RuGa2Al6 (space group P-62m, #189) by HSEsol => calculated band gap 0.0 eV
post-perovskite magnesium metagermanate, +1% biaxial strain in the (010) plane by rMS-RPBEl => calculated band gap 2.8 eV; vs lab value: unstrained MgGeO3 (Pbca): optical gap 5.68 eV (polycrystal, 295 K, diffuse reflectance)
Ga4CN2O (space group I-42m, #121) by HSE12s => calculated band gap 2.9 eV
YScIn2N4 (space group P2/m, #10) by optB86b-vdW (remark: doubtful: it includes the strain energy of another functional's geometry) => formation energy -0.9 eV per atom